DFT results

formula & space group & case & theory & remark & result & experiment \\
\hline
KRbH2Cl4 & #97 & - & LDA & - & direction-averaged optical dielectric constant 2.575; isotropically averaged refractive index n(λ → ∞) 1.605; birefringence (ne − no) -0.127 & - \\
Rb2TeCl6 & #87 & - & r2SCAN+D3(BJ)-ATM & - & direction-averaged optical dielectric constant 3.162; isotropically averaged refractive index n(λ → ∞) 1.778; birefringence (ne − no) 0.000 & Rb2TeCl6 (Fm-3m): refractive index = 1.867 (powder, at 589 nm, grain immersion in white light) \\
RbAg2PS4 & #121 & - & LDA & - & direction-averaged optical dielectric constant 6.146; isotropically averaged refractive index n(λ → ∞) 2.479; birefringence (ne − no) -0.159 & - \\
MgZnSe2 & R-3m & - & PBEsol & doubtful & direction-averaged optical dielectric constant 9.153; isotropically averaged refractive index n(λ → ∞) 3.025 & - \\
barium gold phosphide (Ba2AuP) & #225 & - & PBEsol & doubtful & direction-averaged optical dielectric constant 19.98; isotropically averaged refractive index n(λ → ∞) 4.469 & - \\
barium yttrium oxide (BaY2O4) & #227 & - & r2SCAN & - & direction-averaged optical dielectric constant 3.651; isotropically averaged refractive index n(λ → ∞) 1.911; birefringence (ne − no) 0.000 & - \\
Ga4AlSb2As3 & #8 & - & r2SCAN & doubtful & direction-averaged optical dielectric constant 12.36; isotropically averaged refractive index n(λ → ∞) 3.516 & - \\
CdHOBr & #186 & (0001) biaxial strain, ε = +4.5% & AM05 & - & direction-averaged optical dielectric constant 4.324; isotropically averaged refractive index n(λ → ∞) 2.079; birefringence (ne − no) -0.059 & - \\
calcium titanium platinum oxide (Ca2TiPtO6) & #87 & - & PBEsol & doubtful & direction-averaged optical dielectric constant 7.203; isotropically averaged refractive index n(λ → ∞) 2.684 & - \\
potassium lithium tin sulfide (KLiSnS2) & #12 & - & PBEsol & - & direction-averaged optical dielectric constant 5.018; isotropically averaged refractive index n(λ → ∞) 2.240 & - \\
silver zinc aluminum selenide (AgZn2AlSe4) & #121 & - & r2SCAN+D3(BJ) & - & direction-averaged optical dielectric constant 6.338; isotropically averaged refractive index n(λ → ∞) 2.518 & - \\
Zn7CdSe2Te6 & #25 & (010) biaxial strain, ε = +1.6% & PBEsol & doubtful & direction-averaged optical dielectric constant 8.952; isotropically averaged refractive index n(λ → ∞) 2.992 & - \\
LaYLuAlO6 & R3 & - & PBEsol & - & direction-averaged optical dielectric constant 4.580; isotropically averaged refractive index n(λ → ∞) 2.140; birefringence (ne − no) -0.115 & - \\
In2SbGaAlAs5 & #8 & - & r2SCAN & doubtful & direction-averaged optical dielectric constant 15.10; isotropically averaged refractive index n(λ → ∞) 3.886 & - \\
RbBrF2 & P63/mmc & +1.5% shear strain between [0001] and [1-100] & PBEsol & - & direction-averaged optical dielectric constant 2.174; isotropically averaged refractive index n(λ → ∞) 1.474 & - \\
yttrium silver tin sulfide (YAgSn2S4) & #10 & uniaxial strain ∥ [001]: -2% & r2SCAN & doubtful & direction-averaged optical dielectric constant 10.95; isotropically averaged refractive index n(λ → ∞) 3.309 & - \\
magnesium indium tin oxide (MgIn2SnO6) & #146 & uniaxial strain ∥ [1-100]: +1% & r2SCAN+D3(BJ) & - & direction-averaged optical dielectric constant 4.030; isotropically averaged refractive index n(λ → ∞) 2.007 & - \\
cadmium tin zinc telluride (Cd2SnZn2Te5) & #44 & - & PBEsol & doubtful & direction-averaged optical dielectric constant 10.13; isotropically averaged refractive index n(λ → ∞) 3.183 & - \\
cesium rubidium silver chloride (CsRbAgCl7) & #119 & - & r2SCAN & doubtful & direction-averaged optical dielectric constant 4.945; isotropically averaged refractive index n(λ → ∞) 2.224 & - \\
barium cadmium oxide (BaCdO2) & #62 & - & PBEsol & doubtful & direction-averaged optical dielectric constant 5.306; isotropically averaged refractive index n(λ → ∞) 2.304 & - \\
GaAlAs2O8 & #119 & - & r2SCAN+D3(BJ) & - & direction-averaged optical dielectric constant 3.693; isotropically averaged refractive index n(λ → ∞) 1.922; birefringence (ne − no) 0.155 & - \\
HfPbO4 & I41/a & - & r2SCAN & - & direction-averaged optical dielectric constant 5.913; isotropically averaged refractive index n(λ → ∞) 2.432 & - \\
AlNaAsH & #186 & under 12 GPa pressure & HLE16 & - & direction-averaged optical dielectric constant 5.654; isotropically averaged refractive index n(λ → ∞) 2.378; birefringence (ne − no) -0.431 & - \\
copper bismuth tungsten oxide (CuBiW2O8) & #1 & (001) biaxial strain, ε = -0.5% & PBEsol & doubtful & direction-averaged optical dielectric constant 6.703; isotropically averaged refractive index n(λ → ∞) 2.589 & - \\
SrAg2Te2 & P-3m1 & - & PBEsol & doubtful & direction-averaged optical dielectric constant 9.944; isotropically averaged refractive index n(λ → ∞) 3.153 & - \\
Y2SiC2N6 & #12 & - & PBEsol & - & direction-averaged optical dielectric constant 5.166; isotropically averaged refractive index n(λ → ∞) 2.273 & - \\
indium gallium aluminum nitride (InGaAl3N5) & #160 & - & PBEsol & doubtful & direction-averaged optical dielectric constant 5.551; average lattice thermal conductivity at 300 K 77.02 W/mK; κL (⊥ c, 300 K) 101.3 W/mK; c-axis component of the lattice thermal conductivity tensor at 300 K 28.50 W/mK; average κL at 300 K (isotopically pure) 79.08 W/mK; isotropically averaged refractive index n(λ → ∞) 2.356 & - \\
GaInZnSe2STe & #1 & - & PBEsol & doubtful & direction-averaged optical dielectric constant 8.226; isotropically averaged refractive index n(λ → ∞) 2.868 & - \\
NbSbP2O10 & #99 & (001) biaxial strain, ε = +0.8% & PBEsol & doubtful & direction-averaged optical dielectric constant 4.129; isotropically averaged refractive index n(λ → ∞) 2.032; birefringence (ne − no) 0.001 & - \\
BiCaAsO6 & #149 & (11-20) biaxial strain, ε = +1% & SG4 & - & direction-averaged optical dielectric constant 4.241; isotropically averaged refractive index n(λ → ∞) 2.059 & - \\
Y2CN2O2 & P-3m1 & on the lattice of Lu2CN2O2 & LDA & - & direction-averaged optical dielectric constant 4.178; isotropically averaged refractive index n(λ → ∞) 2.044; birefringence (ne − no) 0.306 & - \\
SrHOBr & #186 & - & PBEsol+D3(BJ) & - & direction-averaged optical dielectric constant 3.073; isotropically averaged refractive index n(λ → ∞) 1.753; birefringence (ne − no) -0.011 & - \\